Calculated properties

Ba2Sr2MoRuO8 (Amm2, No. 38), neutral vacant Ba site (VBa) (site 1 of 2), simulation box of 28 atoms by GGA-PBE -> net spin moment of the cell 2 μB, largest spin moment on one atom 0.655 μB
CdInAlO4 (R3m, No. 160) by PBEsol+D3(BJ) (remark: doubtful: it includes the strain energy of another functional's geometry) -> energy of formation -1.99 eV per atom
ZrMoN2 (P-6m2, No. 187), (11-20) surface, 5.9 Å thin film by GGA-PBEsol -> mean distance to the nearest neighbour 2.076 Å, distance between the film's outermost nuclei 4.591 Å, shortest distance between two atoms 1.986 Å
BiSi2TaO8 (I-4m2, No. 119) by HSE06@PBE -> calculated smallest direct gap 3.120 eV
wurtzite ZnO (P63mc, No. 186), neutral vacant Zn site (VZn), 36-atom simulation cell, Zn-rich chemical potentials by GGA-PBE -> defect formation energy 5.25 eV
ZnSiN2 (R3m, No. 160), neutral vacant N site (VN) (next to 3 Si and 1 Zn), -1.2% biaxial epitaxial strain on (0001) (ordered-phase indexing), 28-atom simulation cell, elemental phases as reference by SevenNet-0 (machine-learned potential) -> defect formation energy 4.20 eV
CdMnTe2 (Cm), neutral Te vacancy (next to 3 Cd and 1 Mn), 32-atom cell by PBEsol0 -> calculated widest gap near the Fermi level 2.051 eV, calculated gap between filled and empty levels 2.051 eV, net spin moment of the cell 0.000 μB, largest spin moment on one atom 4.452 μB [experiment: undoped CdMnTe2 (alloy, F-43m): band gap = 2.2 eV (293 K, optical absorption edge)]
Sn4SeS3 (Pm, No. 6), two-dimensional structure, 2-layer slab by rev-vdW-DF2 -> cleavage energy 0.51 J/m²
zinc-blende SiSn, (110) surface, film thickness: 6.4 Å, termination: H by LAK -> ionization potential 4.91 eV
In3Sb2P (I-4m2, No. 119) by r²SCAN -> bulk modulus 49 GPa
BiSb3SeTe5 (Cm, No. 8), neutral vacant Te site (VTe) (site 4 of 5), simulation box of 30 atoms by PBE+D3(BJ) -> calculated widest gap near the Fermi level 0.212 eV, calculated gap between filled and empty levels 0.212 eV
Zr8CN7 (P-1, No. 2), substitutional O impurity at the N site (ON) (site 2 of 4), 1/14 substitution by GGA-PBEsol (remark: doubtful: it includes the strain energy of another functional's geometry) -> substitution energy -1.23 eV
Hf2Nb2C2PN (I4/mmm, No. 139) by PET-OMat-S (machine-learned potential) -> elastic Debye temperature 512.6 K
Al5InP3As3 (P1) by GGA-PBE -> density 3.411 g/cm³, mean distance to the nearest neighbour 2.423 Å, lattice constant a 6.962 Å, lattice constant b 6.962 Å, lattice constant c 6.971 Å, mean distance from Al to its 4 nearest neighbours 2.441 Å
TiSn2Se6 (P-3m1, No. 164), neutral Sn-on-Ti antisite defect (SnTi), simulation box of 36 atoms by PBE+D3(BJ) -> mean outward shift of the defect site's first shell of neighbours 0.130 Å, largest shift of a host atom 0.133 Å
TiTaAlC (P-3m1, No. 164), (10-10) surface, 10.7 Å thin film by GGA-PBE -> work function 3.93 eV
Al2PAs (P3m1), (11-20) surface, 15.7 Å film by GGA-PBEsol -> ionization potential 5.43 eV
Li2VO3 (Cc, No. 9) by GGA-PBE -> volume 8.5 Å³ per atom
ZrTiN2 (R-3m, No. 166), substitutional Sn impurity at the Ti site (SnTi), 1/7 substitution by r²SCAN (remark: doubtful: it includes the strain energy of another functional's geometry) -> substitution energy 6.36 eV
PdPtTe4O10 (P-1, No. 2) by rVV10 -> calculated smallest direct gap 0.513 eV
GaSb, (110) film, about 9 Å thick by GGA-PBE -> calculated smallest direct gap 0.834 eV
MgSc4CdAl2 (R-3m, No. 166), substitutional In impurity at the Mg site (InMg), 1/4 substitution by DFT-LDA -> density of states within about 0.4 eV of the Fermi level 0.683 states/eV per atom
Ta4NbC5 (R-3m, No. 166), substitutional Cl impurity at the C site (ClC) (site 2 of 3), 1/20 substitution by MACE-MPA-0 (machine-learned potential) -> substitution energy 2.89 eV
hexagonal diamond Sn (P63/mmc), (0001) surface, 11.4 Å film, hydrogen-capped by revPBE+D3(BJ) (remark: doubtful: the gap is so narrow that the bands may be crossed or inverted) -> calculated smallest direct gap 0.053 eV [experiment: bulk Sn (α, Fd-3m): band gap = 0.0 eV (0 K)]